First-principles data

r2SCAN+SOC gives AuCu3-type Pt3Y an atomic volume of 17.2 Å³/atom. Experimentally, Pt3Y (Pm-3m) has a volume of 16.93 Å³/atom (diffraction).
rev-vdW-DF2 predicts that PbCdO2 (P4mm, #99) (using the CdSnO2 cell parameters) has a mean nearest-neighbor separation of 2.218 Å and a Pb-site bond length averaged over the 4 nearest neighbours of 2.308 Å.